Compound & Space group & System & Theory & Remark & Result & experiment \\
\hline
tetragonal Cu1 In1 Si1 Te4 & I$\bar{4}$ & - & the study of doping limits (r2SCAN, against HSE06's band edges) & - & CBM energy minus n-type Fermi-level pinning energy 0.95 eV; p-type doping limit above the VBM 0.30 eV; higher of the two doping limits, each measured into the gap from its band edge 0.95 eV & - \\
orthorhombic Pd-In compound Pd$_2$In & Pnma & - & r²SCAN & - & heat of formation -0.57 eV per atom & formation enthalpy -181.2 kJ/mol (powder, 320 K, liquid-tin solution calorimetry) \\
hexagonal gold aluminum sulfide (AuAlS$_2$) & P6$_3$/mmc & - & r2SCAN+rVV10 & - & magnetic moment per atom 0.00 μB per atom & - \\
CrCo4 & I4/m & - & r²SCAN & - & maximum local moment m$_{max}$ 2.42 μ_B; μ_0M_s 0.92 T; abs(P(E$_F$)) 60 % & CrCo4 (phase not stated): saturation magnetisation 0.5 T (film, approximate value) \\
hexagonal Zr-Sn compound Zr$_5$Sn$_4$ (11$\bar{2}$0) surface & P6$_3$/mcm & - & r²SCAN & - & γ$_{surf}$ 1.54 J/m2 & - \\
monoclinic scandium tin oxide (Sc$_2$SnO$_5$) & C2/c & (20$\bar{1}$) surface plane & r²SCAN & - & ionization potential (IP) 6.33 eV & - \\
monoclinic silver(II) fluorosulfate (AgS$_2$O$_6$F$_2$) & P2$_1$/c & - & r2SCAN+rVV10 & - & heat of formation -1.35 eV per atom & - \\
trigonal Ta-W-Mo compound Ta$_4$W$_2$Mo$_3$ & P$\bar{3}$m1 & - & r²SCAN & - & heat of formation -0.15 eV per atom & - \\
orthorhombic Cu3 O4 Si1 (110) surface & Cccm & - & r2SCAN+U+rVV10 & may be polar & γ$_{surf}$ 0.93 J/m2 & - \\
tetragonal niobium molybdenum carbide (Nb$_4$MoC$_4$) & I4/m & - & r²SCAN & - & heat of formation -0.59 eV per atom & - \\
CuIn3P2Te2 & P-4m2 & - & r2SCAN+rVV10 & - & crystallographic density D$_x$ 5.46 g cm⁻³; energy above the convex hull of competing phases 12 meV atom⁻¹; cohesive energy 3.34 eV per atom & - \\
tetragonal cadmium beryllium sulfide (CdBeS$_2$) & I$\bar{4}$2d & - & the study of doping limits (r2SCAN, against HSE06's band edges) & - & CBM energy minus n-type Fermi-level pinning energy 0.428 eV; p-type doping limit above the VBM -0.13 eV & - \\